With optB86b-vdW, we obtain for RuPtPdNi (space group Pmmm) an electronic density of states near the Fermi level (within about 0.2 eV) of 1.538 states/eV per atom and a mean Fermi velocity ⟨v_F⟩ of 2.820 10⁵ m/s. With PBE, we obtain for PtNiCu6 (space group P4/mmm, no. 123) (+1.5% (001) biaxial strain) an electronic density of states near the Fermi level (within about 0.2 eV) of 0.505 states/eV per atom, a strain energy E_s of 1.956 meV/atom and an average in-plane normal stress (+ tensile, − compressive) of 1.582 GPa. Calculations on half-Heusler MnAuSb (lattice fixed to that of MnPtSb) with vdW-DF-cx yield an electronic density of states near the Fermi level (within about 0.2 eV) of 0.483 states/eV per atom, a mean Fermi velocity ⟨v_F⟩ of 4.567 10⁵ m/s, a spin polarization around the Fermi energy of -43.92 % and a max. atomic spin moment m_s of 4.121 μB. In experiments on unstrained MnAuSb (F-43m), the ordered moment is 4.2 μB (for Mn). Calculations on FeCdIn8 (space group C222) with PBEsol yield an electronic density of states near the Fermi level (within about 0.2 eV) of 0.569 states/eV per atom, a spin polarization around the Fermi energy of -28.95 % and a max. atomic spin moment m_s of 1.751 μB. Calculations on CuPt7 (space group Fm-3m) (+0.5% uniaxial strain along [110]) with PBEsol yield an electronic density of states near the Fermi level (within about 0.2 eV) of 1.202 states/eV per atom, a strain energy E_s of 0.233 meV/atom and a σ (uniaxial, tension positive) of 1.162 GPa. With r²SCAN, we obtain for TiNbGe2 (space group Cmmm, no. 65) (at a pressure of 2.5 GPa) an electronic density of states near the Fermi level (within about 0.2 eV) of 0.476 states/eV per atom and a mean Fermi velocity ⟨v_F⟩ of 4.436 10⁵ m/s. With revPBE, we obtain for VGeSi (space group F222, no. 22) (+1.6% (010) biaxial strain) an electronic density of states near the Fermi level (within about 0.2 eV) of 0.677 states/eV per atom. Calculations on rutile IrO2 with LDA yield an electronic density of states near the Fermi level (within about 0.2 eV) of 0.488 states/eV per atom.